First-principles data

HSE06 hybrid DFT gives sodium scandium telluride (NaScTe2) (R-3m) a computed energy band gap of 1.44 eV. Experimentally, it has a band gap of 1.2 eV (powder, optical absorption).
HSE06 hybrid DFT predicts that CoRu5Sn6 intermetallic (C2/m) (+1.2% biaxial strain parallel to (001)) (remark: doubtful: the cell isn't fully relaxed) has a computed energy band gap of 0.00 eV.
HSE06 hybrid DFT predicts that AuGa2PSe2 (I-4m2) (at the lattice parameters of AgGa2PSe2) has a computed energy band gap of 0.60 eV.
HSE06@PBE predicts that InGaPAs (Cm) (+2% uniaxial strain along [001]) has a computed energy band gap of 0.64 eV.
r2SCAN meta-GGA gives FeIr3Ga2 intermetallic (P4/mmm) a computed energy band gap of 0.00 eV.
rMS-RPBEl gives Mo3Pt3Co2 (Pmm2) (+3% shear strain between [001] and [100]) a computed energy band gap of 0.00 eV.
HSE06 hybrid DFT gives copper mercury gallium sulfide (Cu2HgGa2S5) (Cm) a computed energy band gap of 1.18 eV.
SG4 gives rubidium silver gold bromide (Rb8AgAuBr6) (Immm) a computed energy band gap of 2.34 eV.